In experiments on MnTiO3 (R3c) at ambient pressure, the ordered moment is 3.9 μB (for Mn, 2 K, neutron diffraction). GGA-PBEsol gives MnTiO3 (R3c) (at 2 GPa) a largest spin moment on one atom of 4.126 μB.
MACE-MPA-0 (machine-learned potential) gives GeSi<sub>3</sub>C (R3m) a lowest optical phonon at the zone centre (negative if imaginary) of 57.73 cm⁻¹.
PET-MAD-S 1.6 (machine-learned potential) predicts that Zn<sub>3</sub>InAlO<sub>6</sub> (R3m) (uniaxially strained by -1% along [0001]) has a volume of 11.4 Å³ per atom.
rev-vdW-DF2 predicts that ScBN<sub>2</sub> (Cm) has a hole mass (harmonic mean over directions) of 0.902 m_e.
PW91 gives Y4Pd4AlBi (P4/m) (+1.5% uniaxial strain along [100]) a calculated band gap of 0.00 eV.
MACE-MPA-0 (machine-learned potential) predicts that Ga<sub>2</sub>PBr (P-6m2) (remark: doubtful: it includes the strain energy of another functional's geometry) has a formation energy of -0.28 eV per atom.
DFT-LDA gives CdFeF<sub>4</sub> (P4/mmm) (remark: doubtful) a density of states within about 0.4 eV of the Fermi level of 0.478 states/eV per atom.
GGA-PBE predicts that delafossite CuScO<sub>2</sub> (R-3m) has an electron effective mass of 0.73 electron masses.
GGA-PBE predicts that MgPtAgGa (F-43m) has a volume of 16.7 Å³ per atom.
PET-OMat-S (machine-learned potential) gives CoMoSi<sub>2</sub> (P4/mmm) a formation energy of -0.28 eV per atom.
In experiments on TaVO5 (Pnma) at ambient pressure, the volume is 16.19 Å³/atom (diffraction). GGA-PBEsol gives TaVO<sub>5</sub> (Pm) (pressure: 4.5 GPa) a volume of 11.7 Å³ per atom.
PW91 gives HfZrRe2Si2 (P-62m) (remark: doubtful: it includes the strain energy of another functional's geometry) a formation energy of -0.76 eV per atom.